Simulation summary

formula  space group  system  measured  theory  remark  computed band gap [eV]
CuZnPt2Ba4Sb4  Imm2, orthorhombic  -3% [001] uniaxial strain  -  rev-vdW-DF2  -  0.0
W5Mo  C2/m, monoclinic  -  -  r²SCAN  -  0.0
wurtzite CdS  P63mc  +3% biaxial strain in the (0001) plane  unstrained CdS (hexagonal, P63mc): band gap 2.42 eV  M06  -  2.5
ScCa2C3  Immm, orthorhombic  same cell size and shape as Ca2ScO3  -  HSE  -  0.0
SnSiO4  I-4  -3.6% uniaxial strain along [100]  -  DD-RSH-CAM  -  8.1
BiSbSTe2  Cm  -1% uniaxial strain along [010]  -  HSE06+D3(BJ)  -  0.8
Rh2TaB4  Immm, orthorhombic  [001] axis strained by +1.5%, remaining dimensions unchanged  -  HSE  -  0.0
AgCuGa2Se4  I-42m  -  -  HSE  -  0.9
SrBaLi2Sb2  P-3m1, trigonal  -  -  N12  doubtful: the gap is so narrow that the bands may be crossed or inverted  0.1
Pb3SrO4  Pm, monoclinic  -  -  HSE  -  2.7
CuCdGe2P4  I-4, tetragonal  -  -  HSE  -  0.0
Cu2AlInSe4  I-4  -  -  PBEsol+D3  -  0.3
InCuLaSr  F-43m, cubic  -  -  HSE  -  0.0
BiSbGeO5  Cm  +1.6% uniaxial strain along [001]  -  GGA-PBEsol  -  2.2
InTa3  P4/mmm, tetragonal  (100) in-plane biaxial strain of +1.2%  -  HSE  -  0.0
AgTa8  I4/mmm, tetragonal  -  -  HSE  -  0.0
Zn2HgCdTe4  Cm, monoclinic  -  -  DFT-LDA  -  0.2
TlKO2  R-3m, rhombohedral  -  -  SCAN  -  1.2
Hg2Cd5S6Se  Imm2, orthorhombic  -  -  HSE  -  1.2
chalcostibite CuSbS2  -  -2.4% [010] uniaxial strain  CuSbS2 (Pnma): optical gap 1.5 eV (surface oxidised to antimony oxide, optical measurements)  RS-DDH  -  1.5
ZrTiTe6  Pm  -  -  OFR2  -  0.0
Al6TeO12  R-3, rhombohedral  -  -  HSEsol  -  5.8
Nb2Ta2CN  Imm2, orthorhombic  same cell size and shape as Ta2Mo2CN  -  HSE12s  -  0.0
Ag2SiTe3  Imm2, orthorhombic  -  -  DFT-LDA  -  0.0
ZnCdGeSe4  I-4, tetragonal  -  -  TASK  -  2.0
r-BN  R3m  +2% uniaxial strain along [11-20], other dimensions held  unstrained BN (3-layer polytype, R3m): optical gap 5.95 eV (8 K, micro-photoluminescence)  HSE  -  5.2
Ta2Si  P-3m1  -3% biaxial strain in the (10-10) plane, other dimensions held  unstrained Ta2Si (I4/mcm): band gap 0 eV (metallic, no gap)  GGA-PBEsol  -  0.0
CaO2  Immm, orthorhombic  (100) in-plane biaxial strain of -2.25%  -  DFT-LDA  -  1.8
Mg4Cu3Ga  P4/mmm  -  -  HSE  -  0.0
PbSn3Se2S2  Cmmm  -  -  HISS+SOC  -  0.0
CoPS  Pmn2_1, orthorhombic  +2% [100] uniaxial strain  unstrained CoPS (pyrite-type derivative, tetragonal): band gap 0.4 eV (298 K)  r²SCAN  -  0.5
InCo2Ta  Fm-3m, cubic  same cell size and shape as TaRu2In  -  HSE12s  -  0.0